crystal, space group, case, method, remark, result, lab value
K2NaInAs2, Ibam, -, hybrid DFT (HSE06), -, calculated minimum direct band gap 1.42 eV, -
orthorhombic CaHfO3, Pnma, "gap: HSE06, wavelength: 589, thickness: 500", r²SCAN+rVV10 with independent particles and HSE06's gap, -, IPA optical dielectric constant 3.84, -
tusionite (B2MnO6Sn), -, -, DFT (r2SCAN), -, crystal density 4.80 g/cm³; formation energy with respect to competing phases -23 meV atom⁻¹; cohesive energy 5.87 eV/atom, "density 4.73 g/cm³ (tusionite, dolomite type, measured specific gravity)"
MnIrAl intermetallic, No. 119, -, DFT-PBE, -, net magnetization 0.00 μB per atom, -
MgMnO2, R-3m, "double counting: following, kelvin: 600", PBEsol+DMFT at 600 K, -, relative DMFT spectral weight of the magnetic ions at the poorer gap edge (taken as 0 for no gap or a gap set by a wide band) 0.0 %; DMFT average long-lived local moment per Mn atom 4.8 Bohr magnetons, -
L12 Ir3Nb, -, -, DFT-PBE, -, volume 15.1 Å^3/atom, volume 14.75 Å³/atom (diffraction)
ClCsF3Sb, No. 121, -, r²SCAN+rVV10, -, modulus of rigidity (G) 9 GPa; elastic modulus 24 GPa, -
NaCuFe2Te4, Cm, -, DFT (r2SCAN), -, formation enthalpy -0.28 eV/atom, -
hexagonal Cl3La, -, -, DFT (r2SCAN), -, net magnetization 0.00 μB per atom, -
lanthanum cobalt nitride LaCoN, No. 194, -, DFT (r2SCAN), -, maximum magnetic moment on an individual atom 1.18 Bohr magnetons; spontaneous magnetization 0.00 T; magnitude of the spin polarization at the Fermi level 0.0 %; energy of the lowest non-ferromagnetic order relative to the ferromagnetic state -33.2 meV per magnetic atom, -
NaNi3F12, R-3, -, r²SCAN+U, the magnetic order is undecided, net magnetization 0.19 μB per atom, -
TmPd2Ge2, I4/mmm, -, DFT (r2SCAN), -, volume 17.9 Å^3/atom, -